DFT results

tetragonal BiCdO2Cl in P4mm, No. 99 by r²SCAN+rVV10 -> D_calc 6.45 g cm⁻³, energy of cohesion 3.55 eV per atom
rutile MnF2, share: 50 by PBE0 with 50% exact exchange -> PBE0 band gap with 50% exact exchange 8.94 eV; vs measured: band gap = 9.0 eV (rutile)
tetragonal Cu2OCl2 in I41/amd, No. 141 by DFT-PBE -> total magnetic moment per atom 0.00 μB per atom
cubic Gd2NiPt in Fm-3m, No. 225 by DFT-r2SCAN -> computed energy gap 0.00 eV
triclinic Eu(OH)3 in P-1, No. 2 by DFT-PBEsol -> f-electron excitation energy to the unoccupied bands in the Hubbard-I approximation 8.4 eV
tetragonal Sr3Sc2O5Br2 in I4/mmm, No. 139 by r²SCAN0 -> formation energy per atom -3.31 eV per atom
monoclinic BeP2O4F4 in Cc, No. 9 by r²SCAN+rVV10 -> D_calc 2.41 g cm⁻³, energy relative to competing phases -30 meV per atom, energy of cohesion 5.13 eV per atom
rhombohedral Ba2SrSnN in R-3m, No. 166 by r²SCAN+rVV10 -> D_calc 5.20 g cm⁻³, energy relative to competing phases 14 meV per atom, energy of cohesion 3.72 eV per atom, density of states at the Fermi level 0.68 per eV per atom
cubic Li2AgSb in F-43m, No. 216 by r²SCAN+rVV10 -> rigidity modulus 25 GPa, Young's modulus E 65 GPa
monoclinic LaY2GaO6 in P21, No. 4 by DFT-r2SCAN -> formation energy per atom -3.33 eV per atom
UO2Cl2 in Pnma by DFT-r2SCAN -> mean atomic volume 21.6 A^3/atom; vs measured: volume = 20.99 Å³/atom (diffraction)
cubic ScMnBe4 in F-43m, No. 216, pair: Mn Sc by a learned potential -> minimum MLIP antisite pair formation energy (cells relaxed with the MLIP, not with DFT) 1.41 eV, MLIP energy of the most stable alternative ordering relative to the crystal (smallest cells, or any cell if clearly below the crystal, relaxed with the MLIP but not DFT) 55 meV per atom
orthorhombic Y2Ir5B4 in Fmmm, No. 69 by PBEsol, quasi-harmonic to first order -> αL (directional mean, 300 K, PBEsol) 6.1 10⁻⁶/K, mean linear CTE (300–1000 K, PBEsol) 6.9 10⁻⁶/K, GGA-PBEsol mean Grüneisen coefficient at room temperature 1.65, PBEsol thermal pressure coefficient at room temperature 4.20 MPa/K
trigonal HgO in P3112, No. 151 by r²SCAN+rVV10 -> D_calc 10.73 g cm⁻³, energy relative to competing phases 35 meV per atom, energy of cohesion 2.21 eV per atom; vs measured: HgO (Pnma): cohesive energy = 401.32 kJ/mol (enthalpy of atomisation at 298 K); HgO (montroydite, orthorhombic, Pnma): density = 11.14 g/cm³
trigonal Li2MgS2 in P3m1, No. 156 by DFT-r2SCAN -> formation energy per atom -1.52 eV per atom
tetragonal Zr6Rh2Au in I4/mcm, No. 140 by DFT-r2SCAN -> formation energy per atom -0.54 eV per atom
rhombohedral Li3CoCr3O8 in R-3m, No. 166 by r²SCAN+U -> formation energy per atom -2.12 eV per atom
LaCu5S4 in P2/c by DFT-PBE -> mean atomic volume 18.0 A^3/atom
triclinic Lu4Zr3O12 in P-1, No. 2 by DFT-r2SCAN -> D_calc 8.00 g cm⁻³, energy relative to competing phases -18 meV per atom, energy of cohesion 7.43 eV per atom
monoclinic CrAs2O7 in P21/c, No. 14 by r²SCAN+U -> computed direct band gap 1.04 eV
Fe2Ga9 in I4/mmm, transition: Néel by PBE force theorem, mean field -> mean-field Néel temperature from the magnetic force theorem 332 K
rhombohedral CsNi3Sn5 in R-3m, No. 166 by DFT-r2SCAN -> mean atomic volume 29.6 A^3/atom
RbTlSn2Se6 in P1 by r²SCAN+rVV10 -> D_calc 5.27 g cm⁻³, energy relative to competing phases 21 meV per atom, energy of cohesion 3.22 eV per atom
cubic Sc5Mg3Ni2Cd2 in F-43m, No. 216 by DFT-r2SCAN -> mean atomic volume 20.5 A^3/atom